## rock-salt LaTe (Fm-3m)
DFT-PBEsol results
elastic stiffness coefficient c44: 7.90 GPa
Hill-averaged Poisson ratio: 0.333

## tetragonal Cd2SeS (P-4m2)
PET-MAD-S 1.6+D3(BJ) (machine-learned potential) results
elastic stiffness coefficient c44: 21.11 GPa
Hill-averaged Poisson ratio: 0.384
longitudinal sound velocity vl (polycrystalline): 3.801 km/s
shear sound speed (polycrystalline): 1.652 km/s
Debye temperature derived from elastic moduli: 186.1 K

## tetragonal HfGeZr2S8 (P-42m)
SevenNet-l3i5 (machine-learned potential) results
elastic stiffness coefficient c44: 16.07 GPa

## L12 PdPt3
DFT-r2SCAN results
elastic stiffness coefficient c44: 77.03 GPa
Hill-averaged Poisson ratio: 0.389
longitudinal sound velocity vl (polycrystalline): 4.185 km/s
shear sound speed (polycrystalline): 1.782 km/s
Debye temperature derived from elastic moduli: 242.3 K

## cubic LiCa2Ga (Fm-3m)
PBE+D3(BJ) results
elastic stiffness coefficient c44: 32.38 GPa
Hill-averaged Poisson ratio: 0.193
longitudinal sound velocity vl (polycrystalline): 4.937 km/s
shear sound speed (polycrystalline): 3.047 km/s
Debye temperature derived from elastic moduli: 341.6 K

## cubic Mn6FePd (Pm-3)
DFT-PBE results
remark: not the ground state
elastic stiffness coefficient c44: 50.58 GPa
Hill-averaged Poisson ratio: 0.351
longitudinal sound velocity vl (polycrystalline): 6.175 km/s
shear sound speed (polycrystalline): 2.955 km/s
Debye temperature derived from elastic moduli: 438.1 K

## tetragonal CaMgNb2P4 (P4/mmm)
MACE-MPA-0 (machine-learned potential) results
elastic stiffness coefficient c44: 38.92 GPa
Hill-averaged Poisson ratio: 0.255
longitudinal sound velocity vl (polycrystalline): 6.150 km/s
shear sound speed (polycrystalline): 3.526 km/s
Debye temperature derived from elastic moduli: 442.9 K

## tetragonal InGaN2 (P4/mmm)
PET-MAD-S 1.6 (machine-learned potential) results
elastic stiffness coefficient c44: 162.8 GPa

## rhombohedral Hg7S6Se (R3m)
SevenNet-l3i5 (machine-learned potential) results
elastic stiffness coefficient c44: 11.62 GPa
Hill-averaged Poisson ratio: 0.373
longitudinal sound velocity vl (polycrystalline): 3.024 km/s
shear sound speed (polycrystalline): 1.361 km/s
Debye temperature derived from elastic moduli: 151.2 K

## MgCdZn8O10 (P3m1)
MACE-MPA-0 (machine-learned potential) results
elastic stiffness coefficient c44: 30.16 GPa
Hill-averaged Poisson ratio: 0.364
longitudinal sound velocity vl (polycrystalline): 5.651 km/s
shear sound speed (polycrystalline): 2.609 km/s
Debye temperature derived from elastic moduli: 374.2 K

## tetragonal NaScW2O8 (I-4)
PET-MAD-S 1.6 (machine-learned potential) results
elastic stiffness coefficient c44: 27.25 GPa
Hill-averaged Poisson ratio: 0.364
longitudinal sound velocity vl (polycrystalline): 4.539 km/s
shear sound speed (polycrystalline): 2.100 km/s
Debye temperature derived from elastic moduli: 310.4 K

## trigonal CaSnPbCl6 (P312)
PET-OMat-S (machine-learned potential) results
elastic stiffness coefficient c44: 15.74 GPa
Hill-averaged Poisson ratio: 0.329
longitudinal sound velocity vl (polycrystalline): 3.519 km/s
shear sound speed (polycrystalline): 1.777 km/s
Debye temperature derived from elastic moduli: 188.9 K

## cubic Cr (Im-3m)
DFT-r2SCAN results
elastic stiffness coefficient c44: 99.33 GPa
expt.: C44 100 GPa (bcc, single crystal, 300 K, adiabatic)

## rhombohedral MgZn4O5 (R-3m)
MACE-MPA-0 (machine-learned potential) results
elastic stiffness coefficient c44: 58.95 GPa
Hill-averaged Poisson ratio: 0.323
longitudinal sound velocity vl (polycrystalline): 6.656 km/s
shear sound speed (polycrystalline): 3.402 km/s
Debye temperature derived from elastic moduli: 525.3 K

## CuAu-ordered Ga2AsSb (P-4m2)
PET-MAD-S 1.6 (machine-learned potential) results
elastic stiffness coefficient c44: 45.24 GPa
Hill-averaged Poisson ratio: 0.241
Vickers hardness HV from an empirical formula: 5.292 GPa
longitudinal sound velocity vl (polycrystalline): 4.356 km/s
shear sound speed (polycrystalline): 2.545 km/s
Debye temperature derived from elastic moduli: 284.4 K

## wurtzite InAs
GFN1-xTB (tight binding) results
elastic stiffness coefficient c44: 11.31 GPa
Hill-averaged Poisson ratio: 0.373
Vickers hardness HV from an empirical formula: 2.217 GPa
longitudinal sound velocity vl (polycrystalline): 3.600 km/s
shear sound speed (polycrystalline): 1.619 km/s
Debye temperature derived from elastic moduli: 178.8 K
expt.: InAs (F-43m): Poisson's ratio 0.282 (isotropic average of measured elastic constants), longitudinal speed of sound 4.2 km/s, transverse speed of sound 2.35 km/s; InAs (sphalerite, F-43m): Vickers hardness 3.3 GPa; InAs (zincblende, F-43m): Debye temperature 250.9 K (0 K, calorimetric)

## trigonal HfNb2CN2 (P3m1)
SevenNet-0 (machine-learned potential) results
elastic stiffness coefficient c44: 131.2 GPa
Hill-averaged Poisson ratio: 0.360
longitudinal sound velocity vl (polycrystalline): 6.718 km/s
shear sound speed (polycrystalline): 3.145 km/s
Debye temperature derived from elastic moduli: 467.8 K

## hexagonal Co7Si4 (P-6m2)
MACE-MPA-0 (machine-learned potential) results
elastic stiffness coefficient c44: 59.23 GPa
Hill-averaged Poisson ratio: 0.347
longitudinal sound velocity vl (polycrystalline): 6.730 km/s
shear sound speed (polycrystalline): 3.259 km/s
Debye temperature derived from elastic moduli: 484.0 K

## CoRuCu (P3m1)
MACE-MPA-0 (machine-learned potential) results
elastic stiffness coefficient c44: 76.51 GPa
Hill-averaged Poisson ratio: 0.297
longitudinal sound velocity vl (polycrystalline): 5.641 km/s
shear sound speed (polycrystalline): 3.028 km/s
Debye temperature derived from elastic moduli: 434.3 K

## hexagonal In2AlGaS6 (P-6m2)
SevenNet-0 (machine-learned potential) results
elastic stiffness coefficient c44: 30.45 GPa
Hill-averaged Poisson ratio: 0.375
longitudinal sound velocity vl (polycrystalline): 4.948 km/s
shear sound speed (polycrystalline): 2.216 km/s
Debye temperature derived from elastic moduli: 267.3 K

## cubic NbFeSb (F-43m)
DFT-r2SCAN results
elastic stiffness coefficient c44: 71.72 GPa
Hill-averaged Poisson ratio: 0.288
longitudinal sound velocity vl (polycrystalline): 5.874 km/s
shear sound speed (polycrystalline): 3.205 km/s
Debye temperature derived from elastic moduli: 411.3 K
expt.: Debye temperature 375 K (polycrystal, calorimetric, C/T vs T² fit below 11 K)

## tetragonal Au (I4/mmm)
DFT-PBEsol results
elastic stiffness coefficient c44: 42.93 GPa

## rock-salt HfN (Fm-3m)
revPBE results
elastic stiffness coefficient c44: 117.6 GPa
Hill-averaged Poisson ratio: 0.254
longitudinal sound velocity vl (polycrystalline): 5.873 km/s
shear sound speed (polycrystalline): 3.371 km/s
Debye temperature derived from elastic moduli: 489.1 K
expt.: C44 150 GPa (rock salt), Poisson's ratio 0.25 (cubic), Debye temperature 291 K (NaCl type, 298 K, diffraction, X-ray Debye-Waller factors)

## body-centered cubic Li
DFT-PBEsol results
elastic stiffness coefficient c44: 10.84 GPa
Hill-averaged Poisson ratio: 0.356
expt.: C44 10.8 GPa (bcc, 78 K), Poisson's ratio 0.36 (bcc, polycrystal, derived from measured elastic moduli)

## rhombohedral NiO (R-3m)
DFT-PBEsol results
elastic stiffness coefficient c44: 103.7 GPa
largest atomic spin magnetic moment: 1.263 μB
Hill-averaged Poisson ratio: 0.346
longitudinal sound velocity vl (polycrystalline): 6.790 km/s
shear sound speed (polycrystalline): 3.296 km/s
Debye temperature derived from elastic moduli: 535.2 K
expt.: ordered moment 1.94 μB (for Ni, 2 K, neutron powder diffraction), Poisson's ratio 0.28 (single crystal, 298 K, Voigt-Reuss-Hill average of measured pseudocubic elastic constants), longitudinal speed of sound 6.58 km/s (trigonal, single crystal, 296 K, Hill average from single-crystal constants, ultrasonic pulse), transverse speed of sound 3.651 km/s (trigonal, single crystal, 296 K, Hill average from single-crystal constants, ultrasonic pulse), Debye temperature 579.2 K (trigonal, single crystal, 296 K, from elastic constants, ultrasonic pulse)

## cubic Ni2AgSn (Fm-3m)
DFT-PBEsol results
elastic stiffness coefficient c44: 83.50 GPa

## MgGeN2 (P3m1)
DFT-PBE results
elastic stiffness coefficient c44: 55.39 GPa

## Mg6S2Se3Te (P3m1)
PET-MAD-S 1.6 (machine-learned potential) results
elastic stiffness coefficient c44: 15.57 GPa
Hill-averaged Poisson ratio: 0.337
longitudinal sound velocity vl (polycrystalline): 4.841 km/s
shear sound speed (polycrystalline): 2.401 km/s
Debye temperature derived from elastic moduli: 270.2 K

## rhombohedral In5As2Sb3 (R3m)
PET-OMat-S (machine-learned potential) results
elastic stiffness coefficient c44: 15.85 GPa
Hill-averaged Poisson ratio: 0.299
Vickers hardness HV from an empirical formula: 2.798 GPa
longitudinal sound velocity vl (polycrystalline): 3.470 km/s
shear sound speed (polycrystalline): 1.859 km/s
Debye temperature derived from elastic moduli: 191.3 K

## tetragonal Rb2CuBiCl6 (P4/mmm)
PET-MAD-S 1.6 (machine-learned potential) results
elastic stiffness coefficient c44: 9.73 GPa

## SrIn2SbP (P63mc), on the lattice of CaIn2SbP
DFT-PBE results
elastic stiffness coefficient c44: 24.13 GPa
Hill-averaged Poisson ratio: 0.287
longitudinal sound velocity vl (polycrystalline): 4.014 km/s
shear sound speed (polycrystalline): 2.194 km/s
Debye temperature derived from elastic moduli: 236.5 K

## trigonal MgSnN2 (P3m1)
PET-OMat-S+D3(BJ) (machine-learned potential) results
elastic stiffness coefficient c44: 49.90 GPa